Calculated properties

crystal, space group, system, method, remark, result, experiment
monoclinic CuGeF4, "C2/c, No. 15", at 3 GPa, r²SCAN+rVV10, -, largest spin moment on one atom 0.760 μB, -
rutile copper(II) fluoride, "P42/mnm, No. 136", -, DFT (r2SCAN), not the ground state, largest spin moment on one atom 0.756 μB, "CuF2 (P21/c): ordered moment 0.75 μB (for Cu, at 1.9 K, by neutron diffraction, on a powder)"
monoclinic ScMnO3, "P21/c, No. 14", -, MS1, not the ground state, largest spin moment on one atom 3.716 μB, "ScMnO3 (hexagonal YMnO3 type, P63cm): ordered moment 4 μB (for Mn, approximate, neutron diffraction)"
AmOBr (americium oxybromide), -, "atomically thin sheet, +2.25% biaxial strain in its plane", DFT (r2SCAN), -, "largest spin moment on one atom 5.447 μB; energy relative to the unstrained cell 9.540 meV/atom; mean in-plane stress, positive in tension 2.550 N/m", -
K2NiF4-type Rb2NiF4, -, spins parallel, DFT (r2SCAN), -, largest spin moment on one atom 1.780 μB, -
tetragonal Ba3V2O6, "I4/mmm, No. 139", -, DFT (r2SCAN), doubtful: two programs disagree under PBEsol, largest spin moment on one atom 1.668 μB, -
trigonal TlNiGaF6, "P312, No. 149", -, DD-RSH-CAM, -, largest spin moment on one atom 1.870 μB, -
triclinic CuMnO2, "P-1, No. 2", -, DFT (PBEsol), -, largest spin moment on one atom 3.474 μB, "ordered moment 3.03 μB (triclinic low-temperature crednerite (C-1 setting), for Mn, 4 K, neutron powder diffraction)"
rhombohedral CrSiS3, "R-3, No. 148", -, DFT-LDA, not the ground state, largest spin moment on one atom 2.711 μB, -
CuV3O8, C2/m, -0.5% biaxial strain in the (010) plane, r²SCAN+D3(BJ), -, largest spin moment on one atom 0.836 μB, -
trigonal Ag5RhPt2, "P3m1, No. 156", -, DFT (r2SCAN), doubtful, largest spin moment on one atom 0.311 μB, -
rhombohedral KNdSe2, "R-3m, No. 166", -, hybrid DFT (HSE06), -, largest spin moment on one atom 2.862 μB, -
rhombohedral MnZrF6 (manganese hexafluorozirconate), "R-3, No. 148", -, PBE0, -, largest spin moment on one atom 4.664 μB, -
orthorhombic HfZrMoTiO8, "P222, No. 16", +1.6% uniaxial strain along [010], DFT-LDA, -, largest spin moment on one atom 0.916 μB, -
alpha-oxygen, "C2/m, No. 12", -1% uniaxial strain along [010], BEEF-vdW, -, "largest spin moment on one atom 0.821 μB; energy relative to the unstrained cell 0.177 meV/atom; uniaxial stress, positive in tension -0.094 GPa", -
LuNiSb, F-43m, on the lattice of ScNiSb, DFT (PBEsol), -, largest spin moment on one atom 0.000 μB, -